Calculated properties

We ran BEEF-vdW on Be3Mn4Si3O12S (space group P-43n) and found that its shear modulus of a randomly oriented polycrystal is 45.7 GPa, its orientation-averaged Young's modulus is 120 GPa, its isotropic Poisson's ratio is 0.316, its elastic stiffness c11 is 158 GPa, its elastic stiffness c12 is 84.1 GPa and its elastic stiffness c13 is 84.1 GPa.

We ran revTPSS on rock salt SrSe (space group Fm3̄m) and found that its shear modulus of a randomly oriented polycrystal is 28.6 GPa, its orientation-averaged Young's modulus is 70.1 GPa, its isotropic Poisson's ratio is 0.227, its elastic stiffness c11 is 101 GPa, its elastic stiffness c12 is 13.7 GPa and its elastic stiffness c13 is 13.7 GPa.

When K (space group Im3̄m) is calculated with PBE+D3, the shear modulus of a randomly oriented polycrystal is 1.51 GPa, the orientation-averaged Young's modulus is 4.05 GPa, the isotropic Poisson's ratio is 0.339, the elastic stiffness c11 is 4.8 GPa, the elastic stiffness c12 is 3.9 GPa and the elastic stiffness c13 is 3.9 GPa. As measured, it has a shear modulus of 1.3 GPa (bcc), a Young's modulus of 3.6 GPa (bcc), a Poisson's ratio of 0.35 (bcc, polycrystal, derived from measured elastic moduli), a C11 of 3.7 GPa (300 K) and a C12 of 3.14 GPa (A2, single crystal, 298 K, adiabatic).

When MnB₄ (space group P2₁/c) is calculated with LAK, the shear modulus of a randomly oriented polycrystal is 265 GPa, the orientation-averaged Young's modulus is 598 GPa, the isotropic Poisson's ratio is 0.129, the elastic stiffness c11 is 539 GPa, the elastic stiffness c12 is 75.1 GPa and the elastic stiffness c13 is 94.8 GPa.

We ran rev-vdW-DF2 on LiCaAlF6 (space group P-31c) and found that its shear modulus of a randomly oriented polycrystal is 37.9 GPa, its orientation-averaged Young's modulus is 96.4 GPa, its isotropic Poisson's ratio is 0.270, its elastic stiffness c11 is 119 GPa, its elastic stiffness c12 is 41.7 GPa and its elastic stiffness c13 is 51.0 GPa. When it is measured, the Young's modulus is 96 GPa (trigonal, 300 K).

When matlockite-type PbBrF is calculated with PBE+D3, the shear modulus of a randomly oriented polycrystal is 17.9 GPa, the orientation-averaged Young's modulus is 47.3 GPa, the isotropic Poisson's ratio is 0.324, the elastic stiffness c11 is 75.2 GPa, the elastic stiffness c12 is 40.5 GPa and the elastic stiffness c13 is 36.6 GPa.

When cubic SrF2 (space group Fm-3m) is calculated with revPBE+D3, the shear modulus of a randomly oriented polycrystal is 30.8 GPa, the orientation-averaged Young's modulus is 79.2 GPa, the isotropic Poisson's ratio is 0.287, the elastic stiffness c11 is 112 GPa, the elastic stiffness c12 is 36.9 GPa and the elastic stiffness c13 is 36.9 GPa. As measured, SrF2 (Fm-3m) has a shear modulus of 35 GPa (cubic, polycrystal, 293 K), a Young's modulus of 89.1 GPa (300 K, Hill average of single-crystal elastic constants), a Poisson's ratio of 0.29 (cubic, polycrystal, 293 K), a C11 of 121.6 GPa (300 K, ultrasonic pulse-echo) and a C12 of 43 GPa (single crystal).

When rhombohedral BiFeO₃ (space group R3c) is calculated with LDA, the shear modulus of a randomly oriented polycrystal is 37.8 GPa, the orientation-averaged Young's modulus is 103 GPa, the isotropic Poisson's ratio is 0.362, the elastic stiffness c11 is 236 GPa, the elastic stiffness c12 is 151 GPa and the elastic stiffness c13 is 65.4 GPa. In the lab, BiFeO3 (R3c) shows a C11 of 215 GPa (by acoustic pump-probe spectroscopy, on a single crystal).